DFT results

Q: What does DD-r2SCANH with spin-orbit coupling give for tetragonal URb<sub>2</sub>O<sub>4</sub> (I4/mmm)?
A: The offset of the lowest direct gap above the band gap computed with DD-r²SCANH is 0.46 eV.

Task: estimate the HSE06 result for defect chalcopyrite Ga<sub>2</sub>MnS<sub>4</sub>.
Answer: calculated minimum direct band gap 3.58 eV
As measured, it has a band gap of 3.75 eV (single crystal, along c, spectroscopic ellipsometry).

Q: What does r2SCAN+rVV10 give for an orthorhombic GaNi<sub>2</sub>Pu(001) slab (Pmma)?
A: The surface energy is 1.21 J/m2.

Task: estimate the TASK result for triclinic BaCa(O2)2 (P-1, #2).
Answer: calculated min. direct gap minus E<sub>g</sub> (TASK mGGA) 0.00 eV